At the mBEEF level, Hg5Se3Te2 [R3m] shows a volume of 31.7 Å³ per atom.

At the r2SCAN level, Cd2SnSiP4 [I-42m, no. 121] (remark: without LO-TO splitting) shows a highest zone-center phonon of 473 cm⁻¹.

At the PBEsol level, Be2Cd3Te5 [I-4m2] shows a hole mass (harmonic mean over directions) of 0.223 m_e, a shear modulus (Hill average) of 19.85 GPa, a Young's modulus (Hill average) of 52.31 GPa, an elastic constant C11 of 76.84 GPa and an elastic constant C12 of 24.33 GPa.

At the PBEsol level, ScYO3 [P21/m, no. 11] (remark: without LO-TO splitting) shows a highest zone-center phonon of 653 cm⁻¹.

At the LDA level, TaNb2Ga [P4/mmm] shows a density of states within about 0.2 eV of the Fermi level of 0.557 states/eV per atom and a mean Fermi velocity of 3.612 10⁵ m/s.

At the PBEsol+D3(BJ) level, HSbS2 [C2/m] (+2.4% biaxial strain in the (010) plane) shows an energy relative to the unstrained cell of 4.018 meV/atom and a mean in-plane stress, positive in tension of 1.322 GPa.

At the r²SCAN+rVV10 level, Li2TeBr6 [R-3, no. 148] shows a computed band gap of 2.78 eV.

Experimentally, AuSn (P63/mmc) has a formation enthalpy of -30.5 kJ/mol (at 273 K, by metal solution calorimetry). At the HSE06 level, δ-AuSn (remark: doubtful: it includes the strain energy of another functional's geometry) shows a formation energy of -0.13 eV per atom.

According to evGW@r²SCAN, KAsTe2 [R3m, no. 160] has a computed smallest direct gap of 1.939 eV.

At the PET-OMAD-S (machine-learned potential) level, ordered SrSe0.5Te0.5 [P4/mmm, no. 123] shows a formation energy of -1.87 eV per atom.

According to HSE06, CaCu2Al [R-3m] (remark: doubtful: it includes the strain energy of another functional's geometry) has a formation energy of -0.25 eV per atom.

According to AM05, Co2Ga2Ge [P-3m1, no. 164] has a density of states within about 0.2 eV of the Fermi level of 0.647 states/eV per atom.

At the rSCAN level, ordered Sr0.5Ca0.5Si2 [P-3m1, no. 164] shows a density of states within about 0.2 eV of the Fermi level of 0.163 states/eV per atom.

At the PBEsol level, KRbBr2F2 [I4mm, no. 107] shows a static dielectric constant of 8.7.

According to MACE-MPA-0 (machine-learned potential), CdLu3N [Pm-3m, no. 221] has a bulk modulus of 91 GPa.

At the PBEsol level, InGa6As5Sb2 [Imm2, no. 44] (+2% equibiaxial strain in (001)) shows an energy relative to the unstrained cell of 5.698 meV/atom and a mean in-plane stress, positive in tension of 1.777 GPa.

In experiments on InGaS3 (P61), the band gap is 2.73 eV (imaging spectroscopic ellipsometry). According to r²SCAN+D3(BJ)-ATM, InGaS3 [Cmc21, no. 36] has a computed band gap of 2.29 eV.

According to PBEsol, Na3CdF6 [R3] has a bulk modulus of 41 GPa.

According to PET-OMAD-S+D3(BJ) (machine-learned potential), Zr2SnS5Se [P3m1, no. 156] (external pressure of 2 GPa) has a lowest optical phonon at the zone centre (negative if imaginary) of 38.90 cm⁻¹.

According to HSEsol, ScIr2In [Fm-3m, no. 225] has a density of states within about 0.2 eV of the Fermi level of 0.088 states/eV per atom.

At the SCAN+rVV10 level, Zr3FeO [Pm-3m, no. 221] (remark: not the ground state) shows a volume of 16.9 Å³ per atom.

At the SCAN+rVV10 level, CsBr [R3m, no. 160] shows a volume of 46.9 Å³ per atom.

According to r2SCAN, BaAg2SiSe3S [Cm, no. 8] has an electron effective mass of 0.20 electron masses.

According to r²SCAN0, Rb2SiP2 [Ibam, no. 72] has a computed band gap of 2.83 eV.